compound, space group, system, theory, volume [Å³ per atom], expt.
Ga₅AgSeS₇, R3m, -, HSE06, 20, -
Hf₉Ta₂NbO₃, P-3m1, uniaxial [0001] strain of -0.75%, PBEsol, 17, -
In₂Al₂STe₃, P3m1, (0001) in-plane biaxial strain of +1%, MACE-MPA-0+D3(BJ) (machine-learned potential), 31, -
AlGaPSb, Pm, -, PBEsol, 24, -
Ta₄NbW₅, P4/mmm, -, PBEsol, 16, -
SrPt₄Sn, F-43m, -, r²SCAN, 19, -
CsRbCoAs₂, Cmcm, -, PBE, 32, -
YCuSnS₃, P2₁/m, (001) in-plane biaxial strain of +3%, PET-OMAD-S (machine-learned potential), 21, -
Mn₂RuGa, P4/mmm, -, r²SCAN, 14, -
C18H16Cl2N4Pd, P-1, at 1 GPa, HSE06+D3, 10, "C18H16Cl2N4Pd (P-1) at ambient pressure: volume 10.46 Å³/atom (100 K, diffraction)"
CaN₆, Fddd, -, HSE06, 13, -
Cs2KRbMg2Cd2Sb4, Fmm2, -, PET-OMAD-S (machine-learned potential), 34, -
Zr₅Tl, Cmmm, (010) in-plane biaxial strain of +0.8%, PET-OMAD-S (machine-learned potential), 22, -
Ti₃MoAl₂, Cmmm, (100) in-plane biaxial strain of +3%, PBEsol, 16, -
K5H4Br, R-3m, -, r²SCAN, 25, -
Ta₄Ru₅Al, P4/mmm, -, PBEsol, 15, -